Computed values

crystal; symmetry; case; functional; atomic volume [Å^3/atom]; experiment
orthorhombic TaNbO4; Cmmm, no. 65; pressurized to 10 GPa; MACE-MPA-0 (machine-learned potential); 11.7; -
orthorhombic K2TaNbO6; Amm2, no. 38; -; SevenNet-0 (machine-learned potential); 13.4; -
Fe4SeTe3; P4mm; -; PBE+D3(BJ); 19.6; -
monoclinic SnSiO4; C2, no. 5; pressurized to 12 GPa; PET-OMAD-S (machine-learned potential); 12.0; -
monoclinic CdZnW2O8; P2, no. 3; -; CHGNet 0.3.0 (machine-learned potential); 12.4; -
tetragonal TiWSe5; I4mm, no. 107; -; DFT-PBEsol; 37.1; -
orthorhombic CaZrRh2In10; Pmmm, no. 47; [001] axis strained uniaxially by -3.6%; DFT-PBE; 22.7; -
rhombohedral PbRuAs2; R3m, no. 160; pressurized to 4 GPa; DFT-PBEsol; 23.6; -
monoclinic Y2Al2GeSi; C2/m, no. 12; under biaxial strain of +1.5% in the (100) plane; PET-OMAD-S (machine-learned potential); 20.0; -
wurtzite InN; -; under biaxial strain of +1.5% in the (0001) plane; DFT-PBE; 16.4; unstrained InN (P63mc): volume 15.39 Å³/atom (diffraction)
tetragonal NbP; I4_1md, no. 109; under biaxial strain of -3% in the (001) plane; revPBE; 15.6; -
monoclinic Co3Pt2Si10; C2/m, no. 12; -; MACE-MPA-0 (machine-learned potential); 14.3; -
monoclinic In2AlPSb2; Cm, no. 8; -; DFT-PBE; 30.4; -
orthorhombic Hf3SnO8; Pmm2, no. 25; [100] axis strained uniaxially by -2%; DFT-PBE; 11.4; -
GeTiO3; Amm2; -; DFT-PBE; 12.6; -
orthorhombic Cd2Hg2SeSTe2; Pmm2, no. 25; under biaxial strain of -1.5% in the (010) plane; DFT-PBEsol; 29.9; -